Simulation summary

Formula & Space group & Method & Result & observed \\
\hline
CsSiI$_{3}$ & R3m & HSE06 under pressure (with r²SCAN+rVV10's cells and pressures) & dE_g/d ln V of the lowest direct gap (HSE06) 5.40 eV & - \\
cuprous ferrite (CuFeO$_{2}$) & P4$_{1}$ & r2SCAN & density ρ 4.51 g/cc; formation energy ΔE$_{cp}$ relative to the most competing phases 100 meV/atom; energy of cohesion 4.70 eV atom⁻¹ & CuFeO2 (delafossite, R-3m): density 5.41 g/cm³ \\
vacancy-ordered double perovskite Cs2TeCl6 & Fm-3m & HSEsol & computed lowest direct bandgap 3.59 eV; computed band gap in the presence of spin-orbit coupling 3.26 eV; density ρ 3.49 g/cc; formation energy ΔE$_{cp}$ relative to the most competing phases -83 meV/atom & optical gap 2.51 eV (powder, optical absorption edge), density 3.51 g/cm³ (cubic) \\
Mg$_{2}$MnPCl$_{3}$ & P3m1 & r2SCAN & maximum magnetic moment on an individual atom 3.62 μ_B; magnetic polarization J 0.00 T; E(lowest non-FM order) − E(FM) -369 meV per magnetic atom & - \\